Simulation summary

Boltzmann equation in PET-OMAD, on a structure that the potential relaxed and DFT didn't run on RuSbAs [Pmn21], temperature: 300 finished: average κL at room temperature (MLIP, BTE) = 21.14 W/(m·K), phonon thermal conductivity in the direction of highest conductivity at room temperature from Boltzmann transport calculations with an ML potential = 23.05 W/(m·K), lattice thermal conductivity along the least conductive direction at room temperature (BTE, machine-learned potential) = 19.21 W/(m·K), lattice thermal conductivity anisotropy ratio κ_max/κ_min at room temperature (BTE, machine-learned potential) = 1.20, average lattice thermal conductivity without isotope scattering at room temperature from the Boltzmann transport equation with a machine-learned interatomic potential = 21.98 W/(m·K), average phonon linewidth-to-frequency ratio at room temperature from the Boltzmann transport equation with a machine-learned interatomic potential = 0.4 %
DFT-r2SCAN run on Pa2Ni [I4/mcm] finished: E_f = -0.21 eV atom⁻¹
r2SCAN+rVV10 run on LiYMgBr6 [P312] finished: V/N = 28.1 Å3/atom
self-consistent phonons (a learned potential corrected by r2SCAN, on DFT's structure as the potential relaxed it when warm) run on Ba2NH [R-3m] finished: volume at room temperature from SCPH with an r2SCAN-corrected machine-learned potential = 24.48 Å3/atom, SCPH anharmonicity parameter σ at room temperature with an interatomic potential corrected to the r2SCAN level = 0.35; vs measured: volume 23.97 Å³/atom (293 K, diffraction)